Simulation summary

Task: estimate the DFT (r2SCAN) result for rock-salt NZr (space group Fm3̄m) ((111) in-plane biaxial strain of -3%).
Answer: density of states within about 0.2 eV of the Fermi level 0.305 states/eV per atom, mean Fermi velocity 10.32 10⁵ m/s, Drude plasma energy (mean over directions) 8.803 eV, Drude plasma energy (in the basal plane) 8.862 eV, Drude plasma energy (along c) 8.684 eV and resistivity times mean free path, ρλ (mean over directions) 6.969 10⁻¹⁶ Ω m²
As measured, NZr (Fm-3m) has a plasma energy of 7.66 eV (film, 295 K, Drude-Lorentz fit to published optical spectra), a plasma energy of 8.08 eV (film, Drude-Lorentz fit to a published dielectric function) and a plasma energy of 7.35 eV (film, 295 K, Drude-Lorentz fit to published optical spectra).

Task: estimate the hybrid DFT (HSE06) result for Co₂MgSi₂Sr (space group P3̄m1).
Answer: computed band gap 0.0 eV